InSeS (space group No. 12) / PET-MAD-S 1.6+D3(BJ) (machine-learned potential) / formation energy: -0.66 eV/atom
ordered Al0.5Ga0.5Br3 (space group No. 225) / SevenNet-l3i5 (machine-learned potential) / volume: 34.8 Å³/atom
CsAuSe2 (space group No. 127), pressurized to 1.5 GPa / evGW0@r2SCAN / calculated band gap: 2.21 eV
ZrSe3, sheet, +1.2% biaxial strain in its plane / PET-OMat-S (machine-learned potential) / energy relative to the unstrained cell: 2.237 meV/atom / mean in-plane stress, positive in tension: 1.120 N/m
barium digermanide (BaGe2) (space group No. 191) / PBEsol+SOC / volume: 27.4 Å³/atom [measured: BaGe2 (I41/amd): volume 27.93 Å³/atom (diffraction)]
NaHg2LaP2 (space group No. 164) / BLYP (remark: doubtful: it includes the strain energy of another functional's geometry) / formation energy: -0.44 eV/atom
NiCu (space group P3m1), at 8 GPa / MEAM (force field) / volume: 10.9 Å³/atom
VWS2Se2 (space group No. 164) / r2SCAN+D3(BJ)-ATM / formation energy: -0.89 eV/atom
PbH3BrClF (space group Pnma) / rVV10 / bulk modulus: 8 GPa
SiO2 (space group I41/amd) / ωB97X (remark: doubtful: it includes the strain energy of another functional's geometry) / energy relative to the Pa-3 structure: -369.6 meV/atom
ZrTeS2 (space group Pm) / r2SCAN+D3(BJ) / density of states within about 0.2 eV of the Fermi level: 0.038 states/eV per atom
Sc4BSb2 (space group No. 139) / r2SCAN / density of states within about 0.2 eV of the Fermi level: 0.664 states/eV per atom
CsLiZnTe2 (space group No. 119) / PET-OMAD-S (machine-learned potential) / elastic constant C44: 14.39 GPa / Poisson's ratio (Hill average): 0.225 / longitudinal speed of sound in a polycrystal: 2.815 km/s / transverse speed of sound in a polycrystal: 1.677 km/s / elastic Debye temperature: 177.9 K
Ba3Mg6Pt3Ag2Au (space group No. 42), (010) biaxial strain, ε = +3% / r2SCAN / lattice constant a: 6.471 Å / lattice constant b: 18.39 Å / lattice constant c: 12.66 Å / density: 6.856 g/cm³ / mean distance to the nearest neighbour: 2.875 Å / shortest distance from Au to its first shell of neighbours: 2.843 Å
MnRuCo3Ni3 (space group No. 38) / PET-OMat-S (machine-learned potential) / volume: 11.5 Å³/atom
CsFe2Sb2 (space group No. 139) / optB88-vdW / magnetic moment: 0.74 μB/atom